DFT results

1. LiO$_{8}$W$_{2}$Y (No. 13): DFT (r2SCAN) volume 12.2 Å³ per atom
2. BaBiLiTe (No. 129): r2SCAN+rVV10 volume 31.8 Å³ per atom
3. BaIr2P2 (P3121): DFT (r2SCAN) volume 19.6 Å³ per atom [measured: BaIr2P2 (I4/mmm): volume 19.58 Å³/atom (diffraction)]
4. Te3SeO8 (P21): r2SCAN+rVV10 volume 14.3 Å³ per atom [measured: Te3SeO8 (P-1): volume 14.64 Å³/atom (diffraction)]
5. Ca$_{3}$PbS$_{4}$ (No. 47): hybrid DFT (HSE06) volume 24.2 Å³ per atom
6. In$_{3}$Li$_{2}$ (No. 129): DFT (r2SCAN) volume 21.0 Å³ per atom
7. Ti2TaGe2 (Cmmm): DFT (r2SCAN) volume 16.1 Å³ per atom
8. Cs2Ni3S4 (Fmmm): r2SCAN+rVV10 volume 23.6 Å³ per atom
9. BaK$_{2}$Na$_{2}$P$_{2}$ (No. 166): r2SCAN+rVV10 volume 28.4 Å³ per atom
10. Ga$_{2}$H$_{3}$InP$_{4}$ (No. 36): hybrid DFT (HSE06) volume 18.5 Å³ per atom
11. Li4WO5 (I4): hybrid DFT (HSE06) volume 8.9 Å³ per atom
12. L12 FePt$_{3}$ (No. 221): DFT (r2SCAN) volume 14.7 Å³ per atom [measured: volume 14.42 Å³/atom (diffraction)]